First-principles data

[DFT-PBEsol] ordered Cd0.5Zn0.5Te(11-20) surface (space group P3m1), 4.4 Å film: valence band maximum below the vacuum level = 5.61 eV
[DFT-PBEsol] scandium indium aluminum nitride Sc2InAl3N6 (space group Amm2), neutral Va_Sc (site 1 of 2), 24-atom cell (remark: doubtful: the moment doesn't fit the electron count, so bands are partly filled on this k-mesh): total magnetic moment per cell = 1.742 μ_B, max. atomic spin moment ms = 0.542 μ_B
[DFT-PBE] ordered Al0.75In0.25P0.25As0.75 (space group Pmm2): V/N = 24.2 Å³ per atom
[RPBE] titanium nitride(001) surface, 10.6 Å film: workfunction = 2.58 eV; vs observed: TiN (Fm-3m): work function = 3.74 eV
[DFT (r2SCAN)] ordered TlAl0.5In0.5Se2(100) surface (space group I-42m), 4.0 Å film: nearest-neighbor distance averaged over all atoms = 2.676 Å, distance between the top and bottom atomic planes of the slab = 2.489 Å, shortest interatomic distance = 2.430 Å
[MACE-MPA-0 (machine-learned potential)] GeC3O8 (space group C2), Al_C (site 2 of 2), 1 in 6: substitution energy E_sub = -5.90 eV
[DFT-PBE] Ge2N2O(110) surface (space group Imm2), 11.8 Å film: nearest-neighbor distance averaged over all atoms = 1.801 Å, distance between the top and bottom atomic planes of the slab = 10.08 Å, shortest interatomic distance = 1.748 Å
[DFT (r2SCAN)] A15 SnZr3, Sb_Sn, 1 in 8: DOS near EF (about ±0.4 eV) = 1.227 states/eV per atom
[rev-vdW-DF2] InTaS2Se2 (space group P21/c): DOS near EF (about ±0.4 eV) = 0.334 states/eV per atom
[DFT-PBE] ordered Sn0.5Si0.5C(110) surface (space group I-42d), 8.4 Å film: nearest-neighbor distance averaged over all atoms = 1.931 Å, distance between the top and bottom atomic planes of the slab = 7.226 Å, shortest interatomic distance = 1.798 Å
[PET-OMat-S (machine-learned potential)] copper(001) surface, 19.6 Å film: γ_surf = 1.60 J/m2; vs observed: Cu (Fm-3m): mean surface energy = 1.73 J/m² (at high temperature, in vacuum or inert gas, zero creep)
[CHGNet 0.3.0 (machine-learned potential)] C14 Laves phase Au2K (space group P63/mmc): V/N = 25.1 Å³ per atom; vs observed: volume = 22.34 Å³/atom (diffraction)
[rev-vdW-DF2] hafnium nickel germanide Hf4Ni7Ge6 (space group Im-3m), Pd_Ni (6-fold site), 14.3% Pd: DOS near EF (about ±0.4 eV) = 0.728 states/eV per atom
[PBE+D4] Mg2ZnSi2 (space group P2/c), (001) surface, 6.7 Å film (remark: doubtful: it includes the strain energy of another functional's geometry): γ_surf = 0.97 J/m2
[DFT-PBE] ordered Hf0.5Ti0.5 (space group C2/m): V/N = 20.0 Å³ per atom
[DFT-PBE] wurtzite AlN (space group P63mc), neutral Al interstitial, 36-atom cell, Al-rich (remark: doubtful: it includes the strain energy of another functional's geometry): formation enthalpy = 10.21 eV